Q: What does DFT-r2SCAN give for K2NaCuF6 (space group Fm-3m)?
A: The volume per atom is 13.7 Å³/atom.

Experimentally, IrMn (P4/mmm) has a volume of 13.53 Å³/atom (diffraction).
Q: What does DFT-r2SCAN give for L10 IrMn (space group P4/mmm)?
A: The volume per atom is 13.7 Å³/atom.

Task: estimate the DFT (LDA) result for ordered Mg0.25Cd0.75Se0.5Te0.5 (space group Amm2).
Answer: average electron effective mass 0.08 m_e

Task: estimate the DFT-HSE06 result for ScFeGa5 (space group P4/mmm) (remark: without LO-TO splitting).
Answer: highest-frequency Γ mode without LO–TO splitting 300 cm^-1